Simulation summary

cubic CrFeCoSi (F-43m); PBEsol (remark: without LO-TO splitting); highest phonon wavenumber at q = 0 (without LO–TO splitting): 339 cm⁻¹
Sr2MgAl3 (Cm); HSE06; formation energy from the elements: -0.22 eV atom⁻¹
tetragonal BeSnGe2P4 (I-4); HSE06 (remark: without LO-TO splitting); highest phonon wavenumber at q = 0 (without LO–TO splitting): 548 cm⁻¹
monoclinic In2Ga2AsSbP2 (Pm); HSE06; calculated smallest valence-to-conduction band gap at the same k-point: 0.657 eV
cubic STO, sheared by +2.25% between the [110] and [001] axes; PBEsol+U; calculated smallest valence-to-conduction band gap at the same k-point: 2.660 eV [experiment: unstrained SrTiO3 (cubic perovskite, Pm-3m): smallest direct gap = 3.77 eV (single crystal, 300 K, spectroscopic ellipsometry)]
WC-type niobium mononitride (P-6m2), sheared by +1.5% between the [11-20] and [1-100] axes; PBEsol; mean nearest-neighbour distance: 2.211 Å; min. N–1NN distance: 2.211 Å; longest N bond length in the first coordination shell: 2.222 Å
orthorhombic La3SnC (Imm2), with the lattice vectors of La3SnO; PBEsol; mean nearest-neighbour distance: 2.585 Å; mean distance d_avg of the 5 nearest atoms from the C site: 2.467 Å
orthorhombic In2Ga2P3Sb (Cmm2); PET-OMAD-S (machine-learned potential); VRH shear modulus G: 30.41 GPa; VRH-averaged elastic modulus E: 78.48 GPa; νH: 0.290; Vickers hardness HV from an empirical formula: 4.593 GPa; longitudinal sound velocity vl (polycrystalline): 4.577 km s⁻¹; polycrystalline shear wave velocity: 2.488 km s⁻¹